Calculated properties

a study of an altermagnet's splitting in HSE06 (with r²SCAN's k-mesh correction) predicts that Mn2OIBr (I4mm) (remark: from a coarse k-mesh) has a HSE06 mean altermagnetic band splitting of 0.529 eV.

PBE gives KBr (P6_3/mmc) a volumetric mass density of 2.61 g/cc and an atomization energy per atom of 2.86 eV atom⁻¹. In the lab, KBr (Fm-3m) shows a cohesive energy of 138.6 kcal/mol. In the lab, KBr (cubic, Fm-3m) shows a density of 2.74 g/cm³ (single crystal, 298 K).

r²SCAN+D4 gives PaXeF7 (P1) a heat of formation of -2.85 eV atom⁻¹.

r2SCAN predicts that Sr2Cu2O5 (Pmmm) has a volumetric mass density of 5.71 g/cc, a decomposition energy (negative if stable) of 77 meV/atom, an atomization energy per atom of 4.58 eV atom⁻¹ and a total density of states (TDOS) at E_F of 0.42 per eV per atom.

HSE06 gives Cs2TlAlF6 (Fm-3m) a computed E_g (direct) of 7.05 eV, a volumetric mass density of 5.32 g/cc and a decomposition energy (negative if stable) of -14 meV/atom.

r2SCAN predicts that KSnI3 (Pnma) has a magnetic moment of 0.00 Bohr magnetons per atom.

r2SCAN predicts that Ca4Ag3Ge (Pmn21) has a volumetric mass density of 4.40 g/cc, a decomposition energy (negative if stable) of 47 meV/atom, an atomization energy per atom of 3.01 eV atom⁻¹ and a total density of states (TDOS) at E_F of 0.45 per eV per atom.

PBE gives ScV2Si2 (I4/mmm) a computed band gap E_g of 0.00 eV.

PBE predicts that RbLaO2 (R-3m) has a volumetric mass density of 5.28 g/cc, a decomposition energy (negative if stable) of -86 meV/atom and an atomization energy per atom of 5.40 eV atom⁻¹.

r2SCAN predicts that LiBa4AsSe3 (P3m1) has a mean atomic volume of 33.6 A^3/atom.

r²SCAN+U, with Eu³⁺ and U = 5 eV predicts that Eu2(SO4)3 (C2) (U: 5, valence: 3) has a position of the highest occupied 4f level (r2SCAN+U) of -4.1 eV and a r2SCAN+U energy of the lowest unoccupied 4f state of 1.7 eV.

PBEsol gives K2Mn3S4 (C222) a bipolar splitting of 0.18 eV.

PBE predicts that TaRe2B6 (Cmcm) has a compression modulus of 310 GPa.

r2SCAN predicts that Hf2FeBe3 (P6_3/mmc) has a maximum atomic magnetic moment μ_max of 2.04 Bohr magnetons, a J_s of 0.00 T, a magnitude of the spin polarisation P at the Fermi energy of 0.0 % and a ferromagnetic stabilization energy relative to the lowest competing magnetic order of -1 meV per magnetic atom.

r2SCAN predicts that CeRuPb (P4/nmm) has a magnetic moment of 0.00 Bohr magnetons per atom.

HSE06 gives BaLa2PdO5 (P4/mbm) a computed band gap E_g of 4.30 eV.

HSE06 with spin-orbit coupling gives LiBaSb (P-62m) a computed band gap E_g of 1.06 eV.

r²SCAN+rVV10 predicts that MnTcCl6 (R3) has a heat of formation of -1.31 eV atom⁻¹.

r²SCAN+rVV10 gives cubic perovskite CsSrCl3 a volumetric mass density of 3.05 g/cc, a decomposition energy (negative if stable) of 36 meV/atom and an atomization energy per atom of 4.01 eV atom⁻¹.

r2SCAN predicts that Lu2MgS4 thiospinel has a volumetric mass density of 5.07 g/cc and a decomposition energy (negative if stable) of -13 meV/atom.

r²SCAN+U+rVV10 gives LiV2O5 (Cmc2_1) a volumetric mass density of 3.18 g/cc and a decomposition energy (negative if stable) of 56 meV/atom.

r2SCAN gives Cr3Si11O16Se9 (P-3m1) a magnetic moment of 0.00 Bohr magnetons per atom.

r²SCAN+rVV10 gives KGdTe4 (P4/nbm) a volumetric mass density of 5.79 g/cc, a decomposition energy (negative if stable) of -8 meV/atom and an atomization energy per atom of 3.64 eV atom⁻¹.

HSE06 gives LiRuO3 (R3c) a heat of formation of -1.30 eV atom⁻¹.

r²SCAN+rVV10 gives CdV2O5Cl2 (P2_1/m) a mean atomic volume of 16.8 A^3/atom.

r²SCAN+rVV10 predicts that FeUN2Br2 (Cmcm) has a mean atomic volume of 19.3 A^3/atom.

r2SCAN gives CsBrO4 (I4_1/amd) a mean atomic volume of 20.2 A^3/atom. Experiment gives it a volume of 20.42 Å³/atom (diffraction).

PBE gives Y2ScB5 (Cmcm) a volumetric mass density of 4.48 g/cc, a decomposition energy (negative if stable) of 37 meV/atom, an atomization energy per atom of 6.07 eV atom⁻¹ and a total density of states (TDOS) at E_F of 0.37 per eV per atom.

HSE06 predicts that Li4Mn2AgAs3 (Imm2) has a computed E_g (direct) of 1.62 eV and a volumetric mass density of 4.49 g/cc.

HSE06+D3 predicts that CuMoI4 (Pmc21) has a mean atomic volume of 31.3 A^3/atom.

r²SCAN+U gives Li3V2O5 (C2/c) a magnetic moment of 0.00 Bohr magnetons per atom.

r2SCAN gives CaVHO2 (I4/mcm) a heat of formation of -2.27 eV atom⁻¹.